Experimentally, ScP (Fm-3m) has a formation enthalpy of -343 kJ/mol (298 K, Knudsen effusion at 1767-2209 K). CsCl-type scandium phosphide was studied in mBEEF, where its formation energy per atom equals -0.97 eV/atom.

Within MACE-MPA-0 (machine-learned potential), Hf2TiCrN4 (space group Imma) (Imma order with 46% unlike pairs) is found to have a formation energy per atom of -1.41 eV/atom.

PbSnO2Br2 (space group P4mm) was studied in r2SCAN+rVV10, where its formation energy per atom equals -1.22 eV/atom.

Within AM05, Au3Ag6In2 (space group C2/m) (remark: doubtful: it includes the strain energy of another functional's geometry) is found to have a formation energy per atom of -0.10 eV/atom.

Within DFT-PBEsol, Y3Rh2PdIn3 (space group P-62m) is found to have a formation energy per atom of -0.79 eV/atom.

Within DFT-PBEsol, Mg2Hg2S3Te (space group R3m) is found to have a formation energy per atom of -0.61 eV/atom.

Zn3Sn2Se5 (space group I4/mmm) was studied in DFT-PBEsol, where its formation energy per atom equals -0.36 eV/atom.

Ba2OsBiO6 (space group R-3) was studied in DFT-PBEsol, where its formation energy per atom equals -1.93 eV/atom.

Within hybrid DFT (HSE06), Y3FeIn5 (space group P-62m) (remark: not the ground state; doubtful) is found to have a formation energy per atom of -0.47 eV/atom.

TiNi4 (space group R-3m) was studied in BEEF-vdW, where its formation energy per atom equals -0.01 eV/atom.

Within DFT (LDA), C4H7BrINS2 (space group Cc) (remark: doubtful: it includes the strain energy of another functional's geometry) is found to have a formation energy per atom of -0.23 eV/atom.

Within PET-MAD-S 1.6 (machine-learned potential), La4Zn2Mg (space group R-3m) is found to have a formation energy per atom of -0.18 eV/atom.

Within hybrid DFT (HSE06), Pt5AgSi (space group P4/mmm) is found to have a formation energy per atom of -0.37 eV/atom.

Within DFT-PBEsol, MgZn3S2Se2 (space group R3m) is found to have a formation energy per atom of -0.85 eV/atom.

Within DFT (LDA), Zr2Ni3 (space group Cmce) (remark: doubtful: it includes the strain energy of another functional's geometry) is found to have a formation energy per atom of -0.42 eV/atom.

PtSnSe3 (space group P-1) (P-1 order) was studied in rev-vdW-DF2, where its formation energy per atom equals -0.33 eV/atom.